When Ta4Pd (010) in Fmmm, no. 69 (6.7 Å thick layer) is calculated with DFT (r2SCAN), the nearest-neighbor distance averaged over all atoms is 2.776 angstrom, the slab thickness between the outermost nuclei is 4.540 angstrom and the shortest interatomic distance is 2.712 angstrom.

When neutral V(Ti) in ZrTiAs2Te2 in Imm2, no. 44 (30 atoms per supercell) is calculated with r²SCAN+SOC, the density of states within about 0.4 eV of the Fermi energy is 0.383 states/eV per atom.

We ran PET-OMat-S (machine-learned potential) on SrLaCo in Cmcm, no. 63 (remark: without LO-TO splitting) and found that its highest Γ-point phonon frequency is 247 cm-1.

When PtO2 (001) in Pa-3, no. 205 (7.4 Å thick layer) is calculated with hybrid DFT (HSE06), the theoretical energy band gap is 0.94 eV. As measured, PtO2 (P-3m1) has a band gap of 1.3 eV (film, optical).

We ran DFT (r2SCAN) on Pd substituting for Al (site 2 of 2) in D022 TaAl3 in I4/mmm (1 in 27) (remark: doubtful) and found that its substitution energy E_sub is -0.29 eV.

When a nanosheet of NiS6F2 in C2/m, no. 12 (2 monolayers) is calculated with r²SCAN+rVV10 (remark: not the ground state), the magnetic moment per atom is 0.22 μB per atom.

When Ge(Ga) in Ti2GaN MAX phase (substituted fraction x = 1/8) is calculated with DFT (LDA) (remark: doubtful: it includes the strain energy of another functional's geometry), the substitution energy E_sub is -0.14 eV.

When neutral V(La) (next to 10 La, 3 Sb and 2 Sn) in La10Sn3Sb3 in P-62m, no. 189 (vs. pure elements, 32 atoms/cell) is calculated with WC (remark: doubtful: it includes the strain energy of another functional's geometry), the defect formation energy is 2.49 eV.